DFT results

## Sn₂GeSi (P6̄m2, hexagonal)
HSE12s results
calculated minimum vertical band gap: 0.477 eV

## KNa₂Ag₃SbP (R3m, rhombohedral)
r²SCAN+D4 results
electron band mass: 0.26 m0

## Ag₂Se₃Mo₃O₁₆ (C2, monoclinic)
GW (G₀W₀@r²SCAN) results
calculated band-gap energy: 4.19 eV

## Pt2Mo-type VNi₂ (Immm, orthorhombic), under biaxial strain of -2.4% in the (001) plane
HSE12 results
average volume per atom: 10.6 Å^3/atom
measured: unstrained VNi2 (Immm): volume = 11.57 Å³/atom (diffraction)

## BaAuSn₃ (I4mm, tetragonal)
HISS results
calculated band-gap energy: 0.00 eV

## Sc₃CoPt₂ (P4/mmm, tetragonal)
PBEsol results
total magnetic moment per atom: 0.09 μ_B/atom

## Ba3PtO4 (I4/mmm), +1% biaxial strain in the (001) plane, other dimensions held
BEEF-vdW results
remark: without LO-TO splitting
highest optical phonon frequency at Γ: 555 cm^-1

## HfTa₃Rh₄ (Cm, monoclinic), (001) plane strained biaxially by +1.6%, remaining dimensions unchanged
r2SCAN results
DOS within ~0.2 eV of EF: 0.789 states/eV per atom

## CoAlGe (P4/nmm, tetragonal)
WC results
DOS within ~0.2 eV of EF: 0.438 states/eV per atom
near-EF spin polarization: 26.37 %
maximum site-projected spin moment: 0.446 Bohr magnetons

## Ag2Ge4Sb5As (Cm)
SevenNet-0 (machine-learned potential) results
average volume per atom: 30.1 Å^3/atom

## K₂CaCdSb₂ (P4̄m2, tetragonal)
PBEsol results
formation energy from the elements: -0.64 eV/atom

## MgLaScIn (Imm2, orthorhombic)
HSE06 results
calculated band-gap energy: 0.00 eV